Calculated properties

compound & symmetry & case & theory & remark & result & experiment \\
\hline
CoPtSi4 & R-3m, No. 166 & - & MACE-MPA-0 (machine-learned potential) & - & energy of formation -0.5 eV/atom & - \\
tetragonal strontium carbide & - & Y_Sr, 1 in 8 & WC & doubtful & net spin moment of the cell 0.415 μB; largest spin moment on one atom 0.057 μB & - \\
C2/c ferrous metasilicate clinopyroxene (001) & - & 7.5 Å film & PBE0 & - & largest spin moment on one atom 3.505 μB & - \\
CuAl (11-20) & R-3m, No. 166 & 8.2 Å film & DFT (PBEsol) & - & density of states within about 0.2 eV of the Fermi level 0.446 states/eV per atom & - \\
Co3Ir2 (001) & Immm, No. 71 & 19.4 Å film & DFT (PBE) & - & density of states within about 0.2 eV of the Fermi level 1.401 states/eV per atom; spin polarisation near the Fermi level -28.80 %; largest spin moment on one atom 1.724 μB & - \\
CaSr2F6 (11-20) & P-3m1, No. 164 & 7.9 Å film & HSE06 hybrid DFT & - & theoretical smallest direct gap 7.214 eV & - \\
tantalum pentoxide (Ta2O5) & Cmmm, No. 65 & (010) facet, 19.5 Å film & r2SCAN meta-GGA & - & electron affinity 4.5 eV & Ta2O5 (phase not stated): electron affinity 3.3 eV \\
cubic barium stannate & - & - & r²SCAN+D3(BJ) & - & longitudinal speed of sound in a polycrystal 6.568 km/s; transverse speed of sound in a polycrystal 3.860 km/s; elastic Debye temperature 528.7 K & longitudinal speed of sound 6150 m/s (cubic perovskite), transverse speed of sound 3333 m/s (cubic perovskite), Debye temperature 522 K (ceramic, from elastic constants, 95% dense, ultrasonic pulse-echo) \\
fct PtCo (110) & - & 9.5 Å film & rVV10 & - & density of states within about 0.2 eV of the Fermi level 1.374 states/eV per atom; spin polarisation near the Fermi level -67.94 %; largest spin moment on one atom 2.011 μB & - \\
Zn3CdO4 & P3m1, No. 156 & V_O[0] (site 2 of 4), 32-atom cell & rVV10 & - & theoretical widest gap near the Fermi level 0.226 eV; theoretical gap between filled and empty levels 0.226 eV & Zn3CdO4 (alloy, P63mc): band gap 2.46 eV (film, near-band-edge luminescence) \\
δ-cesium lead iodide & - & - & DFT (PBEsol) & - & lattice constant a 10.43 Å; lattice constant b 4.763 Å; lattice constant c 17.64 Å; density 5.462 g/cm³; mean distance to the nearest neighbour 3.294 Å; shortest distance between two atoms 3.079 Å & a = 8.864, b = 12.484, c = 8.578 Å (295 K, diffraction, on the paper's own axes) \\
rock-salt niobium carbide (001) & - & 17.8 Å film & DFT (PBE) & doubtful: it includes the strain energy of another functional's geometry & surface energy 1.4 J/m2 & NbC (Fm-3m): mean surface energy 2.35 J/m² \\